Computed values

L12 NbZn3 [Pm-3m] was studied in DFT-PBEsol, where its V/N equals 15 Å³/atom. In experiments on NbZn3 (Pm-3m), the volume is 15.22 Å³/atom (diffraction).
HgK2GeSe4 [No. 121] was studied in r²SCAN+rVV10, where its V/N equals 27 Å³/atom.
Within the study of doping limits (r²SCAN+rVV10, against HSE06's band edges), ScCsTeSe [No. 164] is found to have a p-type doping limit relative to the valence band maximum of -0.86 eV and an EC − EF at the n-type doping limit of -0.11 eV.
gallium orthovanadate (GaVO4) [No. 2] was studied in DFT (r2SCAN), where its enthalpy of formation equals -2.3 eV atom⁻¹.
Bi4LiS7 [No. 8] was studied in r²SCAN+rVV10, where its V/N equals 24 Å³/atom.
Sn2Y4K2S11 [No. 130] was studied in hybrid DFT (HSE06), where its theoretical band-gap energy equals 2.4 eV.
NiTiH3 [No. 63] was studied in DFT (r2SCAN), where its shear modulus equals 71 GPa and its Young's modulus (Y) equals 186 GPa.
Within DFT (r2SCAN), a (210) slab of potassium metatantalate (KTaO3) [No. 221] is found to have a specific surface energy of 1.2 J/m^2.